First-principles data

MnFeBr₄, nanosheet by DFT-LDA → theoretical bandgap 0.00 eV
MnCu2 (Pnma), +3% uniaxial strain along [100] by DFT (PBE) → cell parameter a 5.380 Å, b lattice parameter 3.571 Å, cell length c 7.925 Å, ρ_calc 7.942 g cm⁻³, average nearest-neighbor distance 2.553 Å, smallest first-neighbour distance of manganese 2.521 Å
InGaAlN₃ (P3m1, #156) by MACE-MPA-0 (machine-learned potential) → V/N 12.6 Å³/atom
Ta5TiC6 (Cmmm), +1.5% uniaxial strain along [100] by DFT (PBEsol) (remark: doubtful: the k-mesh, or the interpolation on it, may be too coarse) → b lattice parameter 13.21 Å, smallest first-neighbour distance of tantalum 2.177 Å, maximum first-shell bond length around tantalum 2.244 Å
L12 CuNi₃ by DFT (PBEsol) → bulk modulus B 211 GPa
ordered ZrSe₁.₅S₀.₅ (Cm, #8), (100) biaxial strain, ε = -0.5% by PBE+D3(BJ) → maximum first-shell bond length around zirconium 2.693 Å, relative change in the (100) interplanar spacing 0.188 %
Janus SnSSe, under uniaxial strain of +3.6% in the [112̄0] direction by r²SCAN+D3(BJ) → lowest optical phonon frequency at Γ (imaginary shown as negative) 138.9 cm^-1, ⟨ε∞⟩ 8.092, direction-averaged n(0) 2.845
Si₄GeC₃ (P4̄3m, #215) by DFT-LDA → V/N 12.3 Å³/atom
Pb₃Si₅ (Cm, #8) by PET-MAD-S 1.6 (machine-learned potential) → Hill shear modulus 15.72 GPa, Young's modulus (Voigt–Reuss–Hill average) 42.63 GPa, Poisson's ratio νH in the Hill approximation 0.356, longitudinal acoustic velocity (polycrystalline average) 3.392 km/s, polycrystalline transverse sound velocity 1.603 km/s, Debye characteristic temperature from elastic data 181.6 K
GeZr₃O₈ (P4̄m2, #115) by MACE-MPA-0 (machine-learned potential) (remark: without LO-TO splitting) → ω_max(Γ) 647 cm^-1
simple cubic elemental tin by PET-OMAD-S (machine-learned potential) → V/N 27.8 Å³/atom; vs experiment: Sn (I41/amd): volume 27.05 Å³/atom (diffraction)
Cu₂SBr₂ (Pmmm, #47) by rev-vdW-DF2 → theoretical bandgap 0.00 eV
FeNbO4 (Cmmm), spins alternating (010) planes by DFT-LDA → maximum site-projected spin moment 3.641 Bohr magnetons, energy relative to the ferromagnetically initialized state -45.65 meV per Fe atom
ordered Si₀.₅Ge₀.₅ (P6₃/mmc, #194) by DFT (PBE) → V/N 18.3 Å³/atom
HfZrO4 (P-4m2), +1.6% uniaxial strain along [110], other dimensions held by DFT (PBE) → average electron effective mass 0.87 m_e
Nb₅CN₄ (R3̄m, #166) by PET-OMAD-S (machine-learned potential) → lowest optical phonon frequency at Γ (imaginary shown as negative) 92.24 cm^-1